TASK run on Tl2ICl [Amm2], +1% (001) biaxial strain, out-of-plane dimension fixed finished: calculated Eg = 3.3 eV
DFT (PBEsol) run on strontium copper phosphide (SrCu2P4) [I4/mmm] finished: D(E) averaged from about 0.2 eV below to about 0.2 eV above EF = 0.317 states/eV per atom, VRH shear modulus G = 24.37 GPa, modulus of elasticity (Hill average) = 67.06 GPa, single-crystal elastic constant C11 = 131.7 GPa, single-crystal elastic constant C12 = 75.16 GPa, single-crystal elastic constant C13 = 72.99 GPa
r2SCAN meta-GGA run on niobium titanium carbide (NbTi5C6) [P-3m1] finished: electrical resistivity at 300 K = 25 μΩ·cm
WC run on YTaGe [P4/nmm] (remark: doubtful: the average over energy may be far from the value at the Fermi level itself, and can even change the other way) finished: D(E) averaged from about 0.2 eV below to about 0.2 eV above EF = 0.991 states/eV per atom
r2SCAN meta-GGA run on intermetallic BaRhIrAl2 [I-4m2] finished: ΔEf = -0.7 eV per atom
MACE-MPA-0 (machine-learned potential) run on intermetallic Na2IrNi [R3m] (remark: doubtful: it includes the strain energy of another functional's geometry) finished: ΔEf = 0.3 eV per atom
vdW-DF2 run on L12 Fe3Ga, ε_biax = +2% in the (001) plane finished: volume = 13 Å³ per atom; vs expt.: unstrained Fe3Ga (Pm-3m): volume = 12.45 Å³/atom (diffraction)
r2SCAN meta-GGA run on hafnium zirconium nitride (Hf2ZrN) [C2] finished: volume = 18 Å³ per atom
SOGGA run on intermetallic LiHfPdGa [F-43m] finished: calculated lowest direct bandgap = 1.559 eV
DFT (PBEsol) run on Sr2SnSiO6 [P21] finished: orientationally averaged effective hole mass (harmonic average) = 3.286 m₀, VRH shear modulus G = 34.07 GPa, modulus of elasticity (Hill average) = 87.41 GPa, highest zone-center phonon frequency of the computed cell = 968.7 cm^-1, polycrystalline Poisson's ratio ν (Hill average) = 0.283, isotropic aggregate VP = 4.962 km/s
mTASK run on Mg2CdBN3 [P63/mmc], on the lattice of Mg2ZnBN3 finished: calculated Eg = 0.5 eV
DFT (PBEsol) run on beryllium cadmium zinc selenide (BeCd2ZnSe4) [R3m] finished: volume = 24 Å³ per atom